Calculated properties

[r2SCAN meta-GGA] WTa in No. 65, (100) facet, thickness t = 8.0 Å: vacuum work function = 3.95 eV
[DFT (PBE)] Heusler Ni2MnSn in Fm-3m, (110) surface, 6.4 Å film: vacuum work function = 4.48 eV
[PBEsol+D3(BJ)] fcc gold, (111) facet, thickness t = 14.1 Å: vacuum work function = 5.32 eV [experiment: work function 5.33 eV (single crystal, (111) face, recommended from several methods)]
[r2SCAN+rVV10] Nb4CN in P21/m, (010) surface, 9.3 Å film: vacuum work function = 3.55 eV
[optB88-vdW] ordered Zr0.5Ti0.5Si2 in No. 38, (010) facet, thickness t = 7.2 Å: vacuum work function = 4.62 eV
[DFT (PBEsol)] MnP-type palladium monogermanide in No. 62, (001) facet, thickness t = 6.2 Å: vacuum work function = 4.45 eV
[DFT (PBE)] TiNbO4 in No. 119, (100) facet, thickness t = 7.9 Å: vacuum work function = 3.77 eV
[DFT (PBE)] In2YN3 in No. 164, (10-10) facet, thickness t = 8.9 Å: vacuum work function = 4.81 eV
[DFT (PBE)] cobalt monoaluminide in No. 59, (100) facet, thickness t = 5.4 Å: vacuum work function = 4.32 eV
[DFT (PBE)] rock-salt ZrC in Fm-3m, (001) surface, 9.4 Å film: vacuum work function = 3.90 eV [experiment: ZrC (Fm-3m): work function 3.8 eV]
[DFT (PBEsol)] W2Ti in No. 65, (010) facet, thickness t = 20.2 Å: vacuum work function = 4.64 eV
[DFT (PBE)] rhombohedral elemental antimony, (11-20) facet, thickness t = 4.4 Å: vacuum work function = 4.26 eV [experiment: Sb (rhombohedral, R-3m): work function 4.6 eV]
[r2SCAN meta-GGA] RuIr in P-3m1, (10-11) surface, 9.1 Å film: vacuum work function = 4.96 eV
[DFT (PBE)] B33 ZrNi in Cmcm, (110) surface, 9.3 Å film: vacuum work function = 2.96 eV
[DFT-LDA] Zr2CN in No. 123, (110) facet, thickness t = 9.2 Å: vacuum work function = 3.53 eV
[DFT (PBE)] molybdenum in No. 229, (110) facet, thickness t = 8.9 Å: vacuum work function = 4.60 eV [experiment: work function 4.95 eV ((110) face)]
[DFT (PBE)] Pt3Ge2 in No. 63, (100) facet, thickness t = 7.1 Å: vacuum work function = 4.82 eV
[r2SCAN meta-GGA] WHf in No. 221, (110) facet, thickness t = 7.0 Å: vacuum work function = 4.68 eV
[AM05] RuNi in No. 123, (101) facet, thickness t = 8.5 Å: vacuum work function = 4.99 eV
[DFT (PBE)] Fe2KAs2 in No. 139, (101) facet, thickness t = 3.6 Å: vacuum work function = 4.25 eV
[DFT-LDA] dicobalt boride in No. 140, (101) facet, thickness t = 8.1 Å: vacuum work function = 4.76 eV
[DFT (PBE)] Mo2WSi6 in No. 21, (001) facet, thickness t = 19.7 Å: vacuum work function = 4.13 eV
[DFT-LDA] CoNiSi2As2 in R3m, (11-20) surface, 8.2 Å film: vacuum work function = 4.76 eV
[DFT (PBEsol)] ordered W0.8Mo0.2 in No. 166, (0001) facet, thickness t = 4.6 Å: vacuum work function = 4.04 eV
[DFT-LDA] InAgYNa in No. 99, (110) facet, thickness t = 7.7 Å: vacuum work function = 3.14 eV
[DFT-LDA] CuSr2O4 in No. 139, (001) facet, thickness t = 12.1 Å: vacuum work function = 4.10 eV
[r2SCAN meta-GGA] germanium carbide in No. 166, (11-20) facet, thickness t = 6.5 Å: vacuum work function = 4.77 eV
[DFT (PBEsol)] Ag2Cu2Al in R3m, (11-20) surface, 5.6 Å film: vacuum work function = 4.24 eV
[optB88-vdW] MoGeSi in No. 107, (110) facet, thickness t = 9.2 Å: vacuum work function = 4.52 eV
[PBE+D3(BJ)] Pt3Te2 in I4/mmm, sheet, 2 layers: vacuum work function = 3.74 eV
[RPBE] Ta2NbSi6 in C222, (001) surface, 13.1 Å film: vacuum work function = 3.89 eV
[DFT (PBE)] Sn3H, two-dimensional crystal: vacuum work function = 4.55 eV